DFT results

PbSb2Te4 (R-3m), Cl-for-Te substitution (Cl_Te) (3-fold site), 1/16 substitution
functional: rev-vdW-DF2
calculated widest band gap in the vicinity of the Fermi level: 0.247 eV
calculated electronic gap between occupied and empty levels: 0.000 eV

stishovite (silica), neutral O-site vacancy (V_O), 24-atom simulation cell
functional: PBEsol+D3(BJ)
calculated widest band gap in the vicinity of the Fermi level: 3.702 eV
calculated electronic gap between occupied and empty levels: 3.702 eV
measured: undoped SiO2 (P42/mnm): optical gap 8.75 eV (single crystal, 290 K, optical absorption threshold)

SnZrSr2O6 (I4/m)
functional: HSE06
calculated widest band gap in the vicinity of the Fermi level: 5.624 eV
calculated electronic gap between occupied and empty levels: 5.624 eV

InSc2Y2N5 (C2/m), neutral Sc-on-Y antisite defect (Sc_Y), 30-atom simulation cell
functional: LDA
calculated widest band gap in the vicinity of the Fermi level: 0.674 eV
calculated electronic gap between occupied and empty levels: 0.674 eV

HgP4 (P21/c), neutral P-on-Hg antisite defect (P_Hg), 40-atom simulation cell
functional: r2SCAN
calculated widest band gap in the vicinity of the Fermi level: 0.424 eV
calculated electronic gap between occupied and empty levels: 0.288 eV

Ga2InAlS6 (R3)
functional: HSEsol
remark: doubtful
calculated widest band gap in the vicinity of the Fermi level: 2.244 eV
calculated electronic gap between occupied and empty levels: 2.244 eV

InGaP2 (P3m1)
functional: PBE
calculated widest band gap in the vicinity of the Fermi level: 0.576 eV
calculated electronic gap between occupied and empty levels: 0.576 eV
measured: Ga0.5In0.5P (alloy, F-43m): band gap 1.85 eV (direct)

Cs2HgS2 (P21/c), Al substituting for Hg, 1 in 6
functional: r2SCAN
calculated widest band gap in the vicinity of the Fermi level: 1.788 eV
calculated electronic gap between occupied and empty levels: 0.261 eV